How well do first-principles methods describe HfI4 (C2/c)?

### Volume
| source | value | notes |
|---|---|---|
| experiment | 40.23 Å³/atom | diffraction |
| r²SCAN+rVV10 | 40.34 Å³/atom | calculated |

### Density
| source | value | notes |
|---|---|---|
| experiment | 5.6 g/cm³ | - |
| r²SCAN+rVV10 | 5.65 g/cm³ | calculated |

### Formation energy
| source | value | notes |
|---|---|---|
| experiment | -493.7 kJ/mol, or -1.023 eV/atom | formation enthalpy, 298.15 K |
| r²SCAN+rVV10 | -1.024 eV/atom | calculated |

### Cohesive energy
| source | value | notes |
|---|---|---|
| experiment | 3.18 eV per atom | heats of formation |
| r²SCAN+rVV10 | 3.52 eV/atom | calculated |